Calculated properties

When UCd₂SrO₆ (space group R3) is calculated with r2SCAN meta-GGA, the hole effective mass in the ab plane is 5.5 m0 and the hole effective mass along c is 7.8 m0.

When Ir₂RuLa₅ (space group Cm) is calculated with r2SCAN meta-GGA, the E_f is -0.55 eV atom⁻¹.

When Ag₃Ca₂F₇ (space group Cmc2₁) is calculated with r2SCAN meta-GGA, the conduction-band effective mass is 0.71 m0.

When Mn₃Sr₄O₁₀ (space group I4/mmm) is calculated with r2SCAN+U, the V/N is 11.7 Å³/atom. In the lab, Mn3Sr4O10 (Cmce) shows a volume of 12.58 Å³/atom (293 K, diffraction).

When ZrP₂Se₆ (space group P4₂/m) is calculated with r2SCAN+rVV10 shifted to the HSE06 gap, the long-wavelength refractive index is 2.79, the high-frequency relative permittivity is 7.81, the n at 589 nm is 3.29, the birefringence in the long-wavelength limit is 0.359, the refractive-index anisotropy at 589 nm is 0.479 and the optical absorption edge at 1 μm⁻¹ (direct transitions only) is 1.94 eV.

We ran r2SCAN meta-GGA on YFeAl11 (space group C2/m) and found that its E_f is -0.17 eV atom⁻¹.

When Ni₄Y₂AsP₃ (space group P4̄m2) is calculated with r2SCAN meta-GGA, the Re(ε) at 633 nm is 3.2 and the imaginary permittivity ε″ at 633 nm is 16.

We ran r2SCAN meta-GGA on Mg5Zn24 (space group I-43m) and found that its electronic DOS at the Fermi energy is 0.31 per eV per atom.

When Rb2Hf(PO4)2 (space group P-3) is calculated with r2SCAN meta-GGA, the calculated minimum direct energy gap is 5.59 eV and the calculated E_gap with SO coupling is 5.56 eV.

We ran r2SCAN meta-GGA on the 189Os Mössbauer spectrum of OsLiO₄ (space group P2/c) and found that its δ(Os) relative to the ¹⁸⁹Ir source is -1.85 mm/s.

We ran r2SCAN meta-GGA on GaNiCo₂Sc₄ (space group R3̄m) and found that its interband ε2 at 3 eV is 13 and its interband ε2 at 5 eV is 9.3.

When SiO₂ (silica) (space group Pna2₁) is calculated with HSE06 hybrid DFT, the calculated minimum direct energy gap is 7.62 eV and the calculated E_gap with SO coupling is 7.62 eV. Measurements on SiO2 (P42/mnm) find an optical gap of 8.75 eV (single crystal, 290 K, optical absorption threshold). Measurements on SiO2 (phase not stated) find a band gap of 8.95 eV.